DFT results

wurtzite cadmium selenide (P6_3mc) was studied in r²SCAN+D4, where its elastic constant C33 equals 83.1 GPa, its elastic constant C44 equals 12.5 GPa and its elastic constant C66 equals 13.9 GPa. Measurements on CdSe (P63mc) find a C33 of 83.6 GPa (single crystal, 298 K), a C44 of 13.2 GPa and a C66 of 14.45 GPa (single crystal, 298 K, constant electric field). Within LAK, ErPt2 Laves phase is found to have a volume of 18.9 Å³ per atom. In experiments on it, the volume is 18.11 Å³/atom (diffraction). GdAs (Fm-3m) was studied in vdW-DF-cx, where its volume equals 24.7 Å³ per atom. In experiments on it, the volume is 25.08 Å³/atom (diffraction). quartz-type germanium dioxide was studied in GGA-PBE, where its calculated band gap equals 3.22 eV. When GeO2 (P3121) is measured, the band gap is 6.6 eV (hexagonal, quartz type). Within optB88-vdW, RhSn2 (I4/mcm) is found to have a volume of 20.3 Å³ per atom. Experimentally, it has a volume of 19.25 Å³/atom (diffraction). Within AM05, triclinic AgBiP2S6 (P-1) (remark: it relaxed far from the starting structure) is found to have a calculated least direct gap of 1.33 eV. Experiment gives it a band gap of 1.7 eV (powder, 295 K, diffuse reflectance). Within GGA-PBE, monoclinic tricalcium tungstate (Ca3WO6) (P2_1/c) is found to have a formation energy of -2.81 eV per atom. Measurements on Ca3WO6 (P21/c) find a formation enthalpy of -2930 kJ/mol (298 K, thermochemical tables). Within r²SCAN+D3, HoMnO3 (P63cm) is found to have a formation energy of -3.11 eV per atom. monoclinic CsSbSe2 (P2_1/c) was studied in rev-vdW-DF2, where its lattice constant a equals 7.610 Å, its lattice constant b equals 10.149 Å, its lattice constant c equals 7.512 Å and its cell angle β equals 102.52 degrees. Within QSGW, vacancy-ordered double perovskite cesium hexabromostannate (on the r2SCAN+rVV10 structure) is found to have a calculated band gap of 4.34 eV. Within revPBE, A15 Mo3Al (Pm-3n) is found to have a lattice constant a of 4.984 Å. In the lab, it shows a = 4.95 Å (A15). Within r²SCAN, galena (PbS) (Fm-3m) is found to have a volume of 26.6 Å³ per atom. Experimentally, it has a volume of 25.98 Å³/atom (200 K, diffraction). monoclinic manganese phosphorus trisulfide (MnPS3) (C2/m) (on the r2SCAN+rVV10 structure) was studied in B3LYP, where its calculated band gap equals 3.19 eV. As measured, it has an optical gap of 3.0 eV (monoclinic). Within GGA-PBEsol, tetragonal manganese distannide (MnSn2) (I4/mcm) is found to have a spin moment of Mn of 2.27 μB. In experiments on it, the ordered moment is 2.33 μB (for Mn). tetragonal dimanganese antimonide was studied in r²SCAN, where its volume equals 18.9 Å³ per atom. When it is measured, the volume is 18.17 Å³/atom (diffraction). rock-salt SnTe (Fm-3m) was studied in rev-vdW-DF2, where its elastic constant C33 equals 123 GPa, its elastic constant C44 equals 16.2 GPa and its elastic constant C66 equals 16.2 GPa. Measurements on it find a C44 of 11.72 GPa (298 K).